formula; space group; functional; remark; formation energy [eV per atom]; measured
AlPtZr; P6̄2m; WC; doubtful: it relaxed to a cell whose proportions differ from the given one's by over 8%; -1.07; -
W₂NbMoC₂; Pm; PBEsol; -; -0.23; -
AuBaSi₃; I4mm; optB88-vdW; -; -0.40; -
Zr₂Ta₂CN; P3m1; PBEsol; -; -0.90; -
ordered Si₀.₅Ge₀.₁₂₅Sn₀.₃₇₅; P2; r²SCAN+SOC; -; 0.14; -
Ag₄CuZn; C2/m; PET-MAD-S 1.6 (machine-learned potential); -; 0.04; -
CuY₂Te; R3m; r²SCAN; -; -0.82; -
MgSr₂H₆; P3̄m1; r²SCAN; -; -0.54; -
rock salt ScP; Fm3̄m; PBEsol; -; -1.56; formation enthalpy = -343 kJ/mol, or -1.78 eV/atom (298 K, Knudsen effusion at 1767-2209 K)
Zn₂HgMgSe₄; R3m; r²SCAN; -; -0.82; -
Au₃PdTi₂; P4mm; r²SCAN+SOC; -; -0.59; -
ordered Hf₀.₅Ti₀.₅Te₂; I4̄m2; r²SCAN; -; -0.68; -